Simulation summary

- Cd₄ZnSTe₄ (space group R3m), -1% biaxial strain in the (11-20) plane: r²SCAN lowest optical phonon at the zone centre (negative if imaginary) 21.36 cm⁻¹
- CsTlSe (space group P4/nmm): sX-LDA computed band gap 1.15 eV
- Hf₂Si₃C₄Ge (space group R3m), at 6 GPa: r²SCAN lattice constant a 3.374 Å, density 6.732 g/cm³, mean distance to the nearest neighbour 1.975 Å, mean distance from the Hf site to its 4 nearest neighbours 2.118 Å
- BeZnTeS (space group Pm): r²SCAN density 4.636 g/cm³, mean distance to the nearest neighbour 2.286 Å, lattice constant a 5.489 Å, lattice constant b 3.901 Å, lattice constant c 7.831 Å, β of the conventional cell 90.14 °
- Mo: HISS density of states within about 0.4 eV of the Fermi level 0.418 states/eV per atom
- Mg₂Si₂PSb₂As (space group C2): r2SCAN+rVV10 mean electron effective mass 0.24 electron masses
- Cd₅ZnSSe₅ (space group R3), +1% biaxial strain in the (0001) plane, other dimensions held: r²SCAN lowest optical phonon at the zone centre (negative if imaginary) 38.67 cm⁻¹
- AlHfTaO₆ (space group P4₂nm): MACE-MPA-0+D3(BJ) (machine-learned potential) bulk modulus 210 GPa
- Co2Sn3Pb (space group Fmm2), at 8 GPa: PBEsol+DMFT largest lasting moment of a d shell in the paramagnet 0.168 μB, largest instantaneous moment of a d shell 1.377 μB, mass enhancement of the quasiparticles 1.340
- monoclinic HfO₂ (space group P2₁/c), -1% biaxial strain in the (010) plane: LAK computed smallest direct gap 4.920 eV [measured: unstrained HfO2 (monoclinic, P21/c): smallest direct gap = 5.61 eV (powder, 300 K, diffuse reflectance)]
- Ga3AlBP5 (space group R3m): AM05 hole mass (harmonic mean over directions) 0.254 m_e
- Bi2AlO4F (space group C2/m): r²SCAN mean electron effective mass 0.67 electron masses
- TiZr₂N₃ (space group P6₃/mmc): r²SCAN density of states within about 0.4 eV of the Fermi level 0.469 states/eV per atom
- Cu2HgIn2Se3S2 (space group Cm): PBEsol+D3 volume 23.0 Å³ per atom
- Mg₂Sb₂O₇ (space group C2/m): GGA-PBEsol (remark: without LO-TO splitting) highest zone-center phonon frequency 907 cm⁻¹
- Al₂SeS (space group R3m): r2SCAN+D3(BJ) computed band gap 1.64 eV
- MgCdTe₂ (space group P4̄m2), +2.4% biaxial strain in the (001) plane, other dimensions held: DFT-LDA computed band gap 1.06 eV
- HfZrSn₂O₈ (space group Immm): MACE-MPA-0 (machine-learned potential) shear modulus (Hill average) 89.02 GPa, Young's modulus (Hill average) 230.2 GPa, highest zone-centre vibration of the computed cell 720.9 cm⁻¹, energy of mixing from HfSnO4 and ZrSnO4 in the Cmmm structure 0.484 meV/atom, Poisson's ratio (Hill average) 0.293, longitudinal speed of sound in a polycrystal 6.676 km/s
- TaP (space group I4₁md), +1.6% biaxial strain in the (001) plane, other dimensions held: MACE-MPA-0 (machine-learned potential) energy relative to the unstrained cell 11.80 meV/atom, mean in-plane stress, positive in tension 7.306 GPa
- CuGaSTe (space group I2₁2₁2₁): vdW-DF3-opt2 volume 22.8 Å³ per atom
- CdGeN₂ (space group I4̄2d): r2SCANh computed smallest direct gap 1.905 eV
- Mg3BeO4 (space group P63mc): CAM-B3LYP computed band gap 8.82 eV
- La₂Cu₂GeSn (space group P6̄m2): SevenNet-l3i5 (machine-learned potential) elastic constant C44 26.22 GPa, Poisson's ratio (Hill average) 0.335, longitudinal speed of sound in a polycrystal 3.714 km/s, transverse speed of sound in a polycrystal 1.850 km/s, elastic Debye temperature 215.3 K
- Rb₂K₂Na₄SeS₃ (space group I4mm): GGA-PBEsol static dielectric constant 9.5